DFT results

formula, symmetry, system, experimental value, functional, remark, result
LuCuNBr, P3m1, on the lattice of LuCuNI, -, DFT (PBEsol), without LO-TO splitting, highest Γ-point phonon frequency 587 1/cm
Al2 In1 P3, "Pmm2, #25", -2.4% equibiaxial strain in (010), -, HSE06@PBE, -, computed direct band gap 1.921 eV
ordered SnS₀.₁₂₅Te₀.₈₇₅, "Pmmm, #47", -3% equibiaxial strain in (100), -, DFT (PBEsol), -, cell volume per atom 28.8 A^3/atom
Hf3 S8 Sn1, "P3̄m1, #164", -, -, hybrid DFT (HSE06), -, computed direct band gap 2.492 eV
alpha2-Ti₃Ga, -, shear strain of +4.5% between the [112̄0] and [0001] directions, -, mBJ, -, computed VBM–CBM gap 0.00 eV
C5 Si2 Ti1 V2, "R3m, #160", with the lattice vectors of TiMo₂Si₂C₅, -, DFT (PBE), -, magnetic moment 0.05 Bohr magnetons per atom
Co7Ge4, P-6m2, +0.5% biaxial strain in the (0001) plane, -, SevenNet-0 (machine-learned potential), -, cell volume per atom 12.5 A^3/atom
ScLuO3, R-3c, -, -, DFT (PBEsol), doubtful, computed VBM–CBM gap 3.46 eV
Al1 Bi2 Fe1 O6, "Amm2, #38", -, -, DFT (PBE), doubtful, electron band mass 2.91 m₀
Pb4 S5 Sn1, "Immm, #71", -, -, PET-OMAD-S (machine-learned potential), -, modulus of rigidity (Hill average) 25.30 GPa; Young's modulus (Voigt–Reuss–Hill average) 65.51 GPa; polycrystalline Poisson's ratio ν (Hill average) 0.295; longitudinal acoustic velocity (polycrystalline average) 3.457 km s⁻¹; polycrystalline shear wave velocity 1.865 km s⁻¹; Debye temperature from elastic constants 211.2 K
C2 Lu1 Nb1, "R3̄m, #166", -, -, DFT (PBEsol), -, formation energy from the elements -0.62 eV/atom
TiAl2, Cmmm, -2.4% biaxial strain in the (001) plane, unstrained TiAl2 (Cmmm): volume = 16.09 Å³/atom (diffraction), DFT (r2SCAN), -, cell volume per atom 15.2 A^3/atom
IrPtCuAl3, Pmmm, -, -, PET-OMAD-S (machine-learned potential), -, formation energy from the elements -0.43 eV/atom
As1 In1 Pd5, "P4/mmm, #123", +2% equibiaxial strain in (001), -, MACE-MPA-0 (machine-learned potential), -, strain energy per atom 6.489 meV/atom; mean in-plane stress σ_∥ (positive = tensile) 3.009 GPa
Be1 Pb2 Sr1 Ti1, "P4/nmm, #129", -0.75% equibiaxial strain in (001), -, DFT (PBEsol), doubtful, magnetic moment 0.25 Bohr magnetons per atom
cubic PbHfO₃, -, -, "PbHfO3 (perovskite, Pbam): band gap = 3.4 eV (optical measurement)", hybrid DFT (HSE06), -, computed VBM–CBM gap 3.53 eV